Simulation summary

niobium pentoxide (I4/mmm) by PBE → volume 19 A^3/atom; vs observed: Nb2O5 (C2/c): volume = 11.91 Å³/atom (diffraction)
B1 chromium nitride by PBEsol (remark: not the ground state; doubtful) → C11 417.8 GPa, Voigt-Reuss-Hill Poisson ratio ν_VRH 0.289, vL (polycrystal) 6.973 km/s; vs observed: CrN (Fm-3m): C11 = 540 GPa (film, X-ray diffraction strain analysis of a polycrystalline coating), Poisson's ratio = 0.22 (film)